Computed values

1. CdCuInO3 (P3m1): DFT-r2SCAN electronic DOS in a window of about ±0.2 eV centered on the Fermi energy 0.365 states/eV per atom
2. ε-iron monosilicide, at p = 12 GPa: DFT-r2SCAN computed direct band gap 0.334 eV [expt.: FeSi (cubic FeSi (B20), P213) at ambient pressure: smallest direct gap = 0.07 eV (single crystal, 7 K, spectroscopic ellipsometry)]
3. SrO (P63/mmc), on the lattice of BaO: DFT-PBEsol frequency of the lowest Γ-point optical mode (negative values denote imaginary frequencies) 64.62 cm⁻¹, mean high-frequency relative permittivity 3.990, mean long-wavelength refractive index 1.998, birefringence Δn (ne − no) 0.047 [expt.: unstrained SrO (Fm-3m): electronic permittivity = 3.5; unstrained SrO (rock-salt, Fm-3m): refractive index = 1.87 (at 589 nm)]
4. wurtzite SiGe (P63mc): DFT-PBEsol crystallographic density Dx 3.903 g/cm³, mean nearest-neighbour distance 2.401 angstrom, lattice parameter a 3.913 angstrom, cell parameter along the c axis 6.461 angstrom, smallest separation between any silicon atom and another atom 2.401 angstrom
5. ordered Sc0.5Al0.5N (I-42d): DFT-PBEsol crystallographic density Dx 3.384 g/cm³, mean nearest-neighbour distance 1.958 angstrom, lattice parameter a 4.660 angstrom, cell parameter along the c axis 9.037 angstrom, Sc-site bond length averaged over the 4 nearest neighbours 2.088 angstrom
6. CCrNW (P3m1): DFT (LDA) electronic DOS in a window of about ±0.2 eV centered on the Fermi energy 0.508 states/eV per atom, average Fermi velocity 3.597 10⁵ m/s
7. Be2Cd5S7 (R3m): PET-OMat-S (machine-learned potential) volume 22.7 Å^3/atom
8. Ag3Sn (P-6m2), at 5 GPa: WC volume 17.8 Å^3/atom [expt.: Ag3Sn (Pmmn) at ambient pressure: volume = 18.49 Å³/atom (diffraction)]
9. ordered Ga0.5Al0.5Sb (P3m1): DFT-PBE (remark: without LO-TO splitting) maximum zone-center phonon frequency (no LO-TO splitting) 306 cm⁻¹
10. cesium hexachlororhenate(IV) (Fm-3m): PBE0@PBE maximum local spin moment 2.167 Bohr magnetons
11. Hf2WTiO8 (Pm), -1.6% biaxial strain in the (001) plane: revPBE computed E_gap 0.00 eV
12. elemental sulfur (P3_121): PBE+D3 bulk modulus 14 GPa [expt.: S (orthorhombic, Fddd): bulk modulus = 7.7 GPa]